[PBEsol] Zr₂HfO₆ [P3̄m1, no. 164]: calculated E_gap = 3.40 eV
[B3LYP] CuPt-type In₀.₅Al₀.₅P: calculated E_gap = 2.65 eV; vs experiment: In0.5Al0.5P (zincblende random alloy, F-43m): smallest direct gap = 2.6 eV (film, low-temperature optical absorption)
[HSE06@PBE] Cd2ZnSeTe2 [P3m1], +1.5% biaxial strain in the (0001) plane, other dimensions held: calculated E_gap = 1.11 eV
[PBE] CoPdPt₂Si₄ [Pm, no. 6]: calculated E_gap = 0.00 eV
[PBEsol] TiCuRbN₂ [P4̄m2, no. 115], uniaxially strained by +0.75% along [001]: calculated E_gap = 0.80 eV
[r2SCAN+D3(BJ)] GeHg₂SnO₅ [P3m1, no. 156], under 1.5 GPa: calculated E_gap = 0.00 eV
[HSE06@PBE] As₂O₂Te [R3m, no. 160]: calculated E_gap = 0.66 eV
[HSE06] AlSc₂Ga₃PN₅ [P3, no. 143]: calculated E_gap = 3.45 eV
[HSE06@PBE] ordered Hf₀.₅Zr₀.₅O₂ [P4̄m2, no. 115]: calculated E_gap = 6.27 eV
[HSE06@PBE] In₃TeSeS [Cm, no. 8], under 4.5 GPa: calculated E_gap = 0.88 eV
[PBEsol] Tl3AsSe3 [R3m]: calculated E_gap = 0.29 eV; vs experiment: band gap = 1.3 eV
[PBEsol] SnZrGeSi₃N₈ [R3m, no. 160], uniaxially strained by +2.4% along [0001]: calculated E_gap = 0.81 eV